DFT results

1. alpha-antimony telluride: BLYP (remark: it relaxed far from the starting structure) lattice parameter a 4.456 Å, unit cell dimension c 49.912 Å [expt.: a = 4.25, c = 30.4 Å (tetradymite type, hexagonal axes)]
2. Cd4As2I3 (Pa-3): revPBE lattice parameter a 13.497 Å [expt.: a = 12.993 Å (single crystal, X-ray diffraction)]
3. NiLuSi3 (Cmmm): BLYP atomic volume 17 Å³/atom
4. pyrite-type nickel disulfide: r²SCAN+rVV10 cohesive energy 4.15 eV atom⁻¹
5. LiSrAl3N4 (P-1): BEEF-vdW lattice parameter a 5.886 Å, unit cell dimension b 7.532 Å, unit cell dimension c 9.995 Å, α 83.69 deg, beta 76.85 deg, unit cell angle ∠(a, b) 79.61 deg
6. tetragonal thallium monoselenide: BEEF-vdW theoretical electronic band gap 0.3 eV [expt.: band gap = 0.74 eV (298 K)]
7. zinc silicate-I: vdW-DF-cx atomic volume 13 Å³/atom [expt.: volume = 12.52 Å³/atom (diffraction)]
8. full-Heusler MnRu2Ge: optB86b-vdW atomic volume 13 Å³/atom
9. La3LuSe6 (Pnnm), on the r2SCAN+rVV10 structure: r²SCANh theoretical smallest direct gap 1.17 eV [expt.: band gap = 1.26 eV (powder, diffuse reflectance)]
10. UO2 (Fm-3m): r²SCAN+D4 U spin moment 1.66 μB [expt.: ordered moment = 1.8 μB (for U, neutron diffraction)]
11. RbAuCl4 (rubidium tetrachloroaurate) (C2/c): r²SCAN cohesive energy 2.70 eV atom⁻¹
12. scheelite calcium tungstate: PBE+D3 lattice parameter a 5.255 Å, unit cell dimension c 11.384 Å [expt.: a = 5.242, c = 11.372 Å (scheelite, 298 K, X-ray diffraction)]